DFT results

Formula; Space group; measured; Functional; Remark; Result
Rh3Th7; P63mc; volume 27.40 Å³/atom (diffraction); DFT-LDA; -; V/N 25.6 Å3/atom
O7Re2; P212121; formation enthalpy -1240.1 kJ/mol (298 K); r²SCAN, corrected for spin-orbit coupling; -; formation energy per atom -1.62 eV per atom
GdIn3; Pm-3m; -; r²SCAN; -; formation energy per atom -0.52 eV per atom
Nb5Si3; I4/mcm; formation enthalpy -452.2 kJ/mol; optB88-vdW; -; formation energy per atom -0.59 eV per atom
AlB2-type MgB2; P6/mmm; -; optB86b-vdW; -; "elastic tensor component C33 265 GPa; elastic tensor component C44 72.6 GPa; elastic tensor component C66 184 GPa"
cementite-type Pd3Si; -; -; BEEF-vdW; -; V/N 15.2 Å3/atom
spinel Cr2S4Zn; Fd-3m; -; GGA-PBE; -; "elastic tensor component C33 132 GPa; elastic tensor component C44 45.0 GPa; elastic tensor component C66 45.0 GPa"
Cu2MgSiS4; Pmn21; band gap 3.2 eV (orthorhombic); BLYP; -; calculated smallest direct band-gap energy Eg,dir 1.41 eV
P-phase NaNbO3; Pbcm; a = 3.915 Å (perovskite, on the paper's own axes); GGA-PBEsol; -; "unit-cell parameter a 5.500 Å; b 5.566 Å; lattice constant c 15.488 Å"
BLi2Pd3; P4332; Debye temperature 221 K (cubic, calorimetric, low-temperature fit, normal state at 7 T, heat capacity); vdW-DF3-opt2; -; "longitudinal sound velocity 4.77 km/s; transverse sound velocity 2.08 km/s; TD 293 K"
wurtz-kesterite Li2Se4SnZn; -; a = 6.685, b = 7.03 Å (single crystal, 296 K, single-crystal X-ray diffraction, on the paper's own axes); r²SCAN+D4; -; "unit-cell parameter a 6.699 Å; b 7.035 Å; lattice constant c 10.681 Å; β angle 128.79 °"
O7P2Si; Pa-3; -; GGA-PBE; the highest of several; longitudinal optical phonon frequency at the Γ point 1292 cm⁻¹
RbClO3; R3m; -; r²SCAN+D4; the highest polar mode's; TO(Γ) frequency 946 cm⁻¹
CuRbS3Zr; Cmcm; -; GGA-PBEsol; -; formation energy per atom -1.33 eV per atom
C40 Si2V; -; formation enthalpy -0.434 eV/atom (298 K); HSE06+D3; -; formation energy per atom -0.69 eV per atom
K2S5Sn2; C2/c; -; GGA-PBEsol; -; formation energy per atom -0.79 eV per atom
PtTe; R-3m; volume 22.65 Å³/atom (diffraction); GGA-PBE; -; V/N 23.9 Å3/atom
In3Lu5; P63/mcm; -; r²SCAN+rVV10; -; E_coh 4.31 eV per atom
SmPd2Al3; P6/mmm; volume 17.76 Å³/atom (diffraction); r²SCANh; -; V/N 17.7 Å3/atom
tolbachite (CuCl2); C2/m; volume 21.92 Å³/atom (diffraction); PET-OMATPES (a learned potential that was trained on r²SCAN), at its own relaxed structure and not DFT's; -; V/N 22.5 Å3/atom
B2 NiTi; -; C44 40 GPa (B2); MS2; -; "elastic tensor component C33 193 GPa; elastic tensor component C44 69.9 GPa; elastic tensor component C66 69.9 GPa"
alpha-BeO4S; -; volume 11.59 Å³/atom (diffraction); MACE-MPA-0 (a learned potential that was trained on PBE), at its own relaxed structure and not DFT's; -; V/N 12.4 Å3/atom
hcp Lu; -; a = 3.516, c = 5.57 Å (hcp); optB86b-vdW; -; "unit-cell parameter a 3.461 Å; lattice constant c 5.377 Å"
FeB-type PtY; Pnma; formation enthalpy -208 kJ/mol (powder, direct synthesis calorimetry at 1473 K); HSE; -; formation energy per atom -1.38 eV per atom